Simulation summary

PBE run on B1 zinc monoselenide finished: bulk modulus B0 = 71 GPa [lab value: ZnSe (F-43m): bulk modulus 62.4 GPa]
LDA run on carborundum in No. 187, started as WC type (remark: doubtful: it includes the strain energy of another functional's geometry) finished: structural energy difference relative to the P-6m2 form = 706.9 meV/atom
PBE run on Ge1 O8 Si1 Zn4 in No. 82, +2% uniaxial strain along [110], other dimensions held finished: mean NN distance = 1.800 angstrom, d_min(Ge–first shell) = 1.782 angstrom, distance from germanium to the furthest atom in its first coordination sphere = 1.785 angstrom
LDA run on MoS2, sheet, +1.5% biaxial strain in its plane finished: lowest q = 0 optical phonon frequency ν_opt (minus sign if imaginary) = 284.9 cm-1